HSE06@PBE run on HfZrSi2O8 in C222, +1% axial strain in the [100] direction finished: calculated band gap = 5.5 eV
DFT-PBEsol run on Sn2CGe in Pmn21, under 3 GPa pressure finished: lattice constant a = 3.833 Å, lattice constant b = 7.920 Å, lattice constant c = 5.433 Å, density = 6.485 g/cm³, mean distance to the nearest neighbour = 2.277 Å, shortest distance from Ge to its first shell of neighbours = 2.551 Å
DFT-PBE run on Ga4NSb3 in Amm2 finished: volume = 25 Å³/atom
DFT-HSE06 run on ScGaO3 (scandium gallium oxide) in Pnma finished: calculated smallest direct gap = 6.153 eV
DFT-r2SCAN run on Ag in Im-3m finished: volume = 18 Å³/atom [measured: Ag (Fm-3m): volume = 17.05 Å³/atom (293 K, diffraction)]
DFT-PBE run on CsK3Cl4 in Pm-3m, -1.6% biaxial strain in the (001) plane finished: lowest optical phonon at the zone centre (negative if imaginary) = 28.63 cm⁻¹
SevenNet-0 (machine-learned potential) run on Mg2HfNbO6 (magnesium hafnium niobium oxide) in P4/mmm finished: lowest optical phonon at the zone centre (negative if imaginary) = -259.9 cm⁻¹
AM05 run on In2Ga3N5 (indium gallium nitride) in R-3m finished: calculated smallest direct gap = 0.715 eV [measured: In2Ga3N5 (alloy, P63mc): band gap = 2.05 eV (film, optical transmission)]
DFT-r2SCAN run on Ca2Si (calcium silicide) in Fm-3m finished: volume = 31 Å³/atom
DFT (LDA) run on tetragonal KHF2, +0.75% axial strain in the [110] direction finished: calculated smallest direct gap = 6.886 eV
MACE-MPA-0 (machine-learned potential) run on Au2InSn2Sb (gold indium tin antimonide) in P-4m2 finished: lowest optical phonon at the zone centre (negative if imaginary) = 33.87 cm⁻¹
optB88-vdW run on intermetallic PdHgPb4 in I422, +2% [001] uniaxial strain, lateral dimensions fixed finished: density of states within about 0.2 eV of the Fermi level = 0.419 states/eV per atom, energy relative to the unstrained cell = 2.735 meV/atom, uniaxial stress, positive in tension = 1.562 GPa
DFT-PBEsol run on intermetallic Fe8PtNi3 in P-3m1 finished: density of states within about 0.4 eV of the Fermi level = 1.131 states/eV per atom, spin polarisation near the Fermi level = -46.53 %, largest spin moment on one atom = 2.628 μB
DFT-PBEsol run on AsTaO4 in Cmmm, at 1.5 GPa finished: volume = 12 Å³/atom
PET-OMat-S (machine-learned potential) run on Ta2TiVC4 (tantalum titanium vanadium carbide) in Pmmm, -0.8% (010) biaxial strain finished: volume = 10 Å³/atom
revPBE+D3(BJ) run on Sn4S3SeTe4 in P3m1 (remark: doubtful: it includes the strain energy of another functional's geometry) finished: formation energy = -0.2 eV/atom
PBE+SOC run on LiNbO2 in P63/mmc finished: calculated smallest direct gap = 1.579 eV
HSE06@PBE run on In2GaAl3N6 (indium gallium aluminum nitride) in Cm, +1.5% (001) biaxial strain finished: calculated band gap = 2.5 eV
DFT (LDA) run on FeCoPt in P3m1 (remark: doubtful: it includes the strain energy of another functional's geometry) finished: formation energy = 0.1 eV/atom
DFT-PBE run on Sc2TaNbO8 (scandium tantalum niobium oxide) in C2 finished: electron effective mass = 2.38 m_e
PET-OMAD-S (machine-learned potential) run on BeHg3S3Se in R3m (remark: without LO-TO splitting) finished: highest zone-center phonon = 598 cm-1
DFT-PBE run on Rb2MoCl6 in Fm-3m finished: density of states within about 0.2 eV of the Fermi level = 0.675 states/eV per atom, spin polarisation near the Fermi level = 100 %, largest spin moment on one atom = 1.689 μB
PET-OMAD-S (machine-learned potential) run on InSc2AlO6 in R3, +1% biaxial strain in the (0001) plane finished: energy relative to the unstrained cell = 2.533 meV/atom, mean in-plane stress, positive in tension = 3.638 GPa
DFT (LDA) run on Mg2Br3I in P3m1 finished: hole mass (harmonic mean over directions) = 0.564 m_e